Simulation summary

Task: estimate the MACE-MPA-0+D3(BJ) (machine-learned potential) result for ScK3Br6 (C2/m, no. 12).
Answer: atomic volume 34.7 Å³ per atom

Task: estimate the PBEsol+D3(BJ) result for CsMg4Bi3 (P4/mmm).
Answer: Debye temperature from elastic constants 184.0 K

Task: estimate the r²SCAN+D3(BJ) result for Sr2LaNbO6 (R-3) (remark: without LO-TO splitting).
Answer: top zone-centre optical mode 765 cm-1

Task: estimate the GGA-PBEsol result for ordered In0.25Al0.75Sb (P3m1, no. 156) (ε_biax = +2% in the (11-20) plane) (remark: without LO-TO splitting).
Answer: top zone-centre optical mode 308 cm-1

Task: estimate the PET-OMAD-S (machine-learned potential) result for MoTi2C2Si (P63mc, no. 186) (remark: without LO-TO splitting).
Answer: top zone-centre optical mode 661 cm-1

Q: What does GGA-PBEsol give for TaTiRu3Co3 (P4mm)?
A: The stiffness matrix element C44 is 165.8 GPa, the ν_H is 0.306, the longitudinal sound speed in the polycrystalline material is 6.110 km s⁻¹, the shear sound speed (polycrystalline) is 3.229 km s⁻¹ and the Debye temperature from elastic constants is 460.4 K.

Task: estimate the vdW-DF3-opt2 result for SrMg2Y (P4/mmm).
Answer: frequency of the lowest Γ-point optical mode (negative values denote imaginary frequencies) 88.37 cm-1

Q: What does PET-MAD-S 1.6 (machine-learned potential) give for ordered Ba2Sb0.75P0.25 (Amm2, no. 38)?
A: The atomic volume is 40.9 Å³ per atom.

Q: What does SevenNet-l3i5 (machine-learned potential) give for PdRb2F5 (P4/mmm, no. 123) (ε_biax = +2.4% in the (100) plane) (remark: without LO-TO splitting)?
A: The top zone-centre optical mode is 501 cm-1.

Task: estimate the BEEF-vdW result for AlZr2Cd (P4/mmm, no. 123).
Answer: atomic volume 20.6 Å³ per atom

Task: estimate the PET-OMat-S (machine-learned potential) result for In2AlGa2As5 (R3m, no. 160).
Answer: atomic volume 26.0 Å³ per atom

Task: estimate the rMS-RPBEl result for CdRhNiSn (F-43m).
Answer: ΔH_f -0.17 eV/atom

Task: estimate the HSE06 result for CuPdBa2 (Amm2, no. 38).
Answer: electronic density of states near the Fermi level (within about 0.2 eV) 0.560 states/eV per atom and mean magnitude of the group velocity on the Fermi surface 4.883 10⁵ m/s

Q: What does GGA-PBEsol give for zinc metastannate (C2/m, no. 12)?
A: The frequency of the lowest Γ-point optical mode (negative values denote imaginary frequencies) is 72.66 cm-1.

Q: What does r²SCAN give for Ca2BaO3 (Immm, no. 71)?
A: The atomic volume is 16.3 Å³ per atom.

Task: estimate the GGA-PBEsol result for IrKS2 (R3m, no. 160).
Answer: ΔH_f -0.77 eV/atom

Q: What does r²SCAN give for Sn2Hf (Cmcm, no. 63) (ε_biax = -1.5% in the (001) plane)?
A: The atomic volume is 22.4 Å³ per atom.

Task: estimate the r²SCAN result for chalcopyrite zinc tin arsenide (I-42d, no. 122) (ε_biax = +1% in the (001) plane).
Answer: atomic volume 25.5 Å³ per atom
Experimentally, unstrained ZnSnAs2 (I-42d) has a volume of 25.04 Å³/atom (diffraction).

Task: estimate the SevenNet-0 (machine-learned potential) result for GeSn2 (P3m1, no. 156) (+1.5% uniaxial deformation along [0001]).
Answer: frequency of the lowest Γ-point optical mode (negative values denote imaginary frequencies) 19.87 cm-1

Task: estimate the PET-MAD-S 1.6 (machine-learned potential) result for GaCd2Ag (R3m, no. 160).
Answer: ΔH_f 0.03 eV/atom

Task: estimate the GGA-PBEsol result for RhAlF6 (R-3, no. 148).
Answer: VRH shear modulus G 47.09 GPa, VRH Young's modulus 107.0 GPa, stiffness matrix element C11 98.80 GPa, stiffness matrix element C12 -9.11 GPa and stiffness matrix element C13 42.97 GPa

Q: What does r²SCAN give for KIn2TaSe4 (I-42m)?
A: The electron effective mass is 1.06 mₑ.

Q: What does HSE06 give for tin ditelluride (Pnnm, no. 58)?
A: The atomic volume is 36.6 Å³ per atom.

Task: estimate the LDA result for ordered KSe0.25S0.75 (P3m1, no. 156) (remark: doubtful: it includes the strain energy of another functional's geometry).
Answer: mixing energy relative to KS and KSe in the P63/mmc structure 6.058 meV/atom

Q: What does HSE06 give for GaB2P2Sb (P3m1, no. 156)?
A: The frequency of the lowest Γ-point optical mode (negative values denote imaginary frequencies) is 90.44 cm-1.

Q: What does vdW-DF3-opt2 give for Al2Se2Te (Immm, no. 71)?
A: The ΔH_f is -0.56 eV/atom.

Task: estimate the HSE06 result for Ti2Ta2Ru (I4/mmm).
Answer: frequency of the lowest Γ-point optical mode (negative values denote imaginary frequencies) 98.34 cm-1

Task: estimate the MACE-MPA-0 (machine-learned potential) result for W2Cr3Si (Amm2) (remark: without LO-TO splitting).
Answer: top zone-centre optical mode 306 cm-1

Q: What does GGA-PBEsol give for BiSnCu (P63mc, no. 186) (P = 2 GPa)?
A: The electronic density of states near the Fermi level (within about 0.2 eV) is 0.417 states/eV per atom.

Q: What does LC-ωPBE give for Al4InAsPSb3 (Cm, no. 8)?
A: The atomic volume is 25.8 Å³ per atom.

Q: What does HSE06 give for Rh3NaB (P6/mmm, no. 191)?
A: The atomic volume is 13.8 Å³ per atom.

Q: What does LDA give for Na2RbAs (Fm-3m, no. 225)?
A: The electron effective mass is 0.04 mₑ.